[RPBE] Pd/Pt(111) (ε = +0.5%, T = 240 °C): lowest energy of exchange with the subsurface layer = -0.04 eV, adsorption energy of CO = -1.54 eV
[HSE06+D3] thorium nitride bromide (P4/nmm, No. 129): computed Eg^dir = 3.65 eV, density = 8.95 g/cm3, E_hull (compound itself excluded from the hull) = -335 meV per atom
[r2SCAN] Ge2 P1 Pd6 (P-62m, No. 189): net magnetic moment μ = 0.0 μ_B/atom
[PBEsol] TiN: the TiN(001) surface with 1 Cl and 2 H added, and 1 N removed, structure a6bad6: energy relative to the starting structure = -2.90 eV
[r2SCAN+rVV10] tellurium (R-3m, No. 166): V/N = 32 Å³/atom; vs experimental value: Te (P3121): volume 34.00 Å³/atom (diffraction)
[r2SCAN+rVV10] Co1 Ge1 La1 (P4/nmm, No. 129): net magnetic moment μ = 0.0 μ_B/atom
[PBE (216 sites)] NV⁻ in strained 3C-SiC (back-site C, ε = (−2, +2, 0)%): longitudinal zero-field splitting = 1016 MHz, zero-field splitting parameter E = 176 MHz
[r2SCAN] F14 Sr4 Zn3 (P-62m, No. 189): V/N = 13 Å³/atom; vs experimental value: F14 Sr4 Zn3 (Cm): volume 13.49 Å³/atom (294 K, diffraction)